{"formula": "Hf2CuAl", "sg": "P4/mmm", "xc": "GGA-PBEsol", "density [g/cm³]": 10.83, "average nearest-neighbour interatomic distance [Å]": 2.820, "a-axis length [Å]": 2.988, "length of lattice vector c [Å]": 7.681, "avg. NN distance at the Hf site (12 neighbors) [Å]": 2.900}
{"formula": "HfO2", "sg": "P3221", "xc": "PET-OMat-S (machine-learned potential)", "remark": "without LO-TO splitting", "maximum zone-center phonon frequency (no LO-TO splitting) [cm^-1]": 939, "experiment": "HfO2 (monoclinic, P21/c): highest zone-centre phonon 774 cm⁻¹ (highest Raman-active mode, Raman spectroscopy)"}
{"formula": "rock-salt rubidium iodide", "xc": "PBE+D3", "mean atomic volume [Å^3/atom]": 50.8, "experiment": "volume 49.21 Å³/atom (diffraction)"}
{"formula": "B19 MoIr", "sg": "Pmma", "xc": "GGA-PBEsol", "mean atomic volume [Å^3/atom]": 14.5, "experiment": "volume 14.64 Å³/atom (diffraction)"}
{"formula": "Co2P (dicobalt phosphide)", "sg": "Fm-3m", "xc": "GGA-PBEsol", "bulk modulus B0 [GPa]": 248}
{"formula": "TiAgAl2", "sg": "P3m1", "xc": "GGA-PBEsol", "N(E) within ~0.2 eV of EF [states/eV per atom]": 0.914, "average Fermi velocity [10⁵ m/s]": 2.382, "direction-averaged Drude plasma frequency [eV]": 3.728, "intraband plasma frequency ωp (E ∥ ab) [eV]": 3.874, "Drude plasma energy ħω_p along the c axis [eV]": 3.417, "⟨ρλ⟩ (orientational average) [10⁻¹⁶ Ω m²]": 11.34}
{"formula": "GaSc3N4", "sg": "R-3m", "xc": "GGA-PBEsol", "density [g/cm³]": 5.035, "average nearest-neighbour interatomic distance [Å]": 2.198, "a-axis length [Å]": 3.137, "length of lattice vector c [Å]": 30.25, "avg. NN distance at the Sc site (6 neighbors) [Å]": 2.222}
{"formula": "Ga2PN", "sg": "P-4m2", "xc": "PET-OMAD-S (machine-learned potential)", "G_Hill [GPa]": 65.89, "Hill Young's modulus EH [GPa]": 165.8, "stiffness matrix element C11 [GPa]": 225.5, "stiffness matrix element C12 [GPa]": 37.33, "stiffness matrix element C13 [GPa]": 84.21, "stiffness matrix element C33 [GPa]": 167.8}